formula & space group & case & observed & functional & result \\
\hline
behierite (BTaO4) & - & tungsten-on-tantalum substitution (W_Ta), 1 out of 6 & - & PBEsol & energy of substitution 3.94 eV \\
BP & P63/mmc & ultrathin sheet, 1 layer thick & BP (F-43m): smallest direct gap = 4.25 eV (film, photo- and electroreflectance) & HSE06 & calculated smallest direct gap 1.363 eV \\